Formula, Space group, Case, lab value, Theory, Average volume per atom [Å^3/atom]
ZnO, P63mc, -, -, HSE06, 11.9
ScZrNi₂, Cmmm, -, -, r2SCAN, 16.0
Na2AcBiSe4, P2/m, -, -, r2SCAN, 28.8
GdOBr, P4/nmm, -, -, PBEsol, 20.9
NiPtF₆, R3̄, -, volume 12.00 Å³/atom (diffraction), PBEsol, 11.9
B2 NiMn, Pm3̄m, -, volume 13.23 Å³/atom (diffraction), AM05, 11.8
SrPb5Te6, C2/m, -, -, HSE06, 35.2
Ag2Zn3, P-3m1, -, -, PBEsol, 16.9
SrTlGaP₂, C2/m, -, -, r2SCAN50+SOC, 24.1
BSe, R3m, -, -, rev-vdW-DF2, 16.2
B4CO4, I-4, -, -, LDA, 6.5
K2C4N4IBr, C2/m, -, -, r2SCAN, 24.5
CdAt₂, R3̄m, under an applied pressure of 1 GPa, -, r2SCAN+D3(BJ), 37.3
MgCd₄Se₂Te₃, R3m, under an applied pressure of 6 GPa, -, PET-OMat-S (machine-learned potential), 29.5
Nd₂Ni₂GeSi, P6̄m2, -, -, PET-OMat-S (machine-learned potential), 20.0
LaSF, P6₃/mmc, -, LaSF (P4/nmm): volume 19.09 Å³/atom (diffraction), r2SCAN-L, 19.4
Ga₃Al₂Bi₃Sb₂, C2, (001) plane strained biaxially by +2.4%, -, SevenNet-l3i5 (machine-learned potential), 33.2
Cs3Rb5S4, Pm, -, -, HSE06, 38.4
AgCa2GaSe4, I-42m, -, -, r2SCAN, 30.0
pyrite-type SiO₂, -, under an applied pressure of 6 GPa, SiO2 (P3121) at ambient pressure: volume 12.62 Å³/atom (diffraction), BKS (force field), 7.0
TaCrC, P3m1, -, -, PET-OMat-S (machine-learned potential), 11.9
AlB₄N₅, I4̄, under an applied pressure of 6 GPa, -, PET-OMAD-S (machine-learned potential), 6.6
Al₂Se₅, C2/m, -, -, r2SCAN+rVV10, 24.9
NiAgCu3, R3m, -, -, r2SCAN, 12.5